Computed values

| compound | symmetry | case | functional | remark | result | lab value |
|---|---|---|---|---|---|---|
| SnGaTe2 | P4/mmm | (110) slab, film thickness 12.2 Å | DFT (PBEsol) | - | work function Φ 4.51 eV | - |
| SnGeSi | C2/m | (100) surface, 12.4 Å film, hydrogen-capped | DFT (PBE) | - | E_vac − E_CBM 3.85 eV | - |
| YKF2I2 | R3m | freestanding sheet, layer number N = 1 | PET-MAD-S 1.6+D3(BJ) (machine-learned potential) | - | formation energy -2.64 eV per atom | - |
| NiCu3 | Pm-3m | - | EAM (force field) | - | Hill shear modulus 56.13 GPa; Young's modulus E in the Hill approximation 149.5 GPa; enthalpy of mixing ΔH_mix with respect to pure Fm-3m copper and Fm-3m nickel 18.74 meV/atom; isotropic Poisson ratio (VRH) 0.332; longitudinal wave velocity of the polycrystalline aggregate 5.032 km s⁻¹; polycrystalline transverse sound velocity 2.526 km s⁻¹ | - |
| CrSBr | Pmmn | freestanding sheet, layer number N = 1 | LDA+U | - | largest local magnetic moment (spin contribution) 2.983 μB | - |
| Sb4As3Br3 | C2/m | sheet, 2 layers | DFT-LDA | - | mean density of states in a window of roughly ±0.2 eV centred on EF 0.129 states/eV per atom | - |
| Ga3PO7 | R3m | V_{O}^{0} (1-fold site), 33-atom host supercell | PBE0@PBE | - | calculated largest gap near EF 4.521 eV; calculated highest occupied to lowest unoccupied eigenvalue gap 4.521 eV | - |
| NbN | I4_1md | - | SevenNet-0 (machine-learned potential) | - | atomic volume 11.1 Å³ per atom | NbN (Fm-3m): volume 10.52 Å³/atom (diffraction) |
| WMoSe2Te2 | P3m1 | - | rev-vdW-DF2 | - | calculated largest gap near EF 0.703 eV; calculated highest occupied to lowest unoccupied eigenvalue gap 0.703 eV | - |
| Zn2SnGeO6 | R3 | neutral Li interstitial, 40-atom cell, from the pure elements | DFT (PBE) | - | ΔEf -0.54 eV | - |
| InGaAsBi | R3m | (11-20) slab, film thickness 6.6 Å | r2SCAN meta-GGA | - | surface energy 0.49 J/m2 | - |
| NaSbO2 | C2/c | (110) slab, film thickness 9.2 Å | MACE-MPA-0+D3(BJ) (machine-learned potential) | - | surface energy 0.59 J/m2 | - |
| alpha-MoSi2 | - | (110) slab, film thickness 11.3 Å | DFT (PBEsol) | - | surface energy 2.44 J/m2 | - |
| zinc blende HfC | F-43m | (110) slab, film thickness 10.7 Å | HSE06 hybrid DFT | - | valence band maximum below the vacuum level 3.60 eV | - |
| PtSnS2Se2 | Pm | - | PBE+D3(BJ) | doubtful: the gap is so narrow that the bands may be inverted | electron effective mass m* 0.66 m₀ | - |
| InTe | I4/mcm | - | DFT (PBEsol) | - | cell parameter a 8.334 Å; c-axis length 7.053 Å; D_calc 6.574 g cm⁻³; average nearest-neighbor distance ⟨dNN⟩ 3.000 Å; smallest interatomic separation 2.830 Å | a = 8.42, c = 7.12 Å (TlSe type (B37)), density 6.29 g/cm³ (298 K) |